DFT results

| Formula | Symmetry | System | Theory | Remark | Result | experimental value |
|---|---|---|---|---|---|---|
| Pt6MnCr | #123 | ε_biax = +2% in the (110) plane | DFT-LDA | - | D(E) averaged from about 0.2 eV below to about 0.2 eV above EF 1.236 states/eV per atom; spin polarization near EF 51.58 %; maximum site-projected spin moment 3.704 Bohr magnetons | - |
| IrCaO3 | #182 | - | mBEEF | - | D(E) averaged from about 0.2 eV below to about 0.2 eV above EF 0.557 states/eV per atom | - |
| AuPt3Ce4 | #25 | at the lattice parameters of La4Pt3Au | HSE06 hybrid DFT | - | D(E) averaged from about 0.2 eV below to about 0.2 eV above EF 0.622 states/eV per atom; spin polarization near EF 2.89 %; maximum site-projected spin moment 1.023 Bohr magnetons | - |
| SnRhU | #189 | - | DFT (PBEsol) | - | D(E) averaged from about 0.2 eV below to about 0.2 eV above EF 1.882 states/eV per atom; spin polarization near EF 87.72 %; maximum site-projected spin moment 1.894 Bohr magnetons | ordered moment 2.1 μB (for U, neutron scattering) |
| Sr4Au3Sb | I4/mmm | -1% biaxial strain in the (001) plane | rev-vdW-DF2 | - | D(E) averaged from about 0.2 eV below to about 0.2 eV above EF 0.555 states/eV per atom | - |
| Fe4C3O | #166 | - | DFT (PBEsol) | - | D(E) averaged from about 0.2 eV below to about 0.2 eV above EF 0.896 states/eV per atom; spin polarization near EF -43.24 %; maximum site-projected spin moment 0.781 Bohr magnetons | - |
| Pb2La4O | #139 | uniaxial [100] strain of -1.2% | r2SCAN meta-GGA | - | D(E) averaged from about 0.2 eV below to about 0.2 eV above EF 1.136 states/eV per atom; strain energy per atom 0.918 meV per atom; uniaxial stress (tension positive) -0.998 GPa | - |
| NbSrPSe2 | #123 | - | DFT-LDA | doubtful | D(E) averaged from about 0.2 eV below to about 0.2 eV above EF 0.402 states/eV per atom | - |
| CuMoZr6 | #47 | - | rev-vdW-DF2 | - | D(E) averaged from about 0.2 eV below to about 0.2 eV above EF 1.105 states/eV per atom | - |
| ZnPt6Sb | #123 | ε_biax = +2.4% in the (001) plane | DFT (PBEsol) | - | D(E) averaged from about 0.2 eV below to about 0.2 eV above EF 0.571 states/eV per atom; strain energy per atom 12.58 meV per atom; average in-plane stress (σxx + σyy)/2 (tensile > 0) 5.052 GPa | - |
| Hf3S3Se2Te | #156 | - | DFT-LDA | - | D(E) averaged from about 0.2 eV below to about 0.2 eV above EF 0.194 states/eV per atom | - |
| SnCoLa5 | #123 | -3.6% (001) biaxial strain, out-of-plane dimension fixed | DFT (PBEsol) | - | D(E) averaged from about 0.2 eV below to about 0.2 eV above EF 1.147 states/eV per atom; strain energy per atom 29.68 meV per atom; average in-plane stress (σxx + σyy)/2 (tensile > 0) -5.025 GPa | - |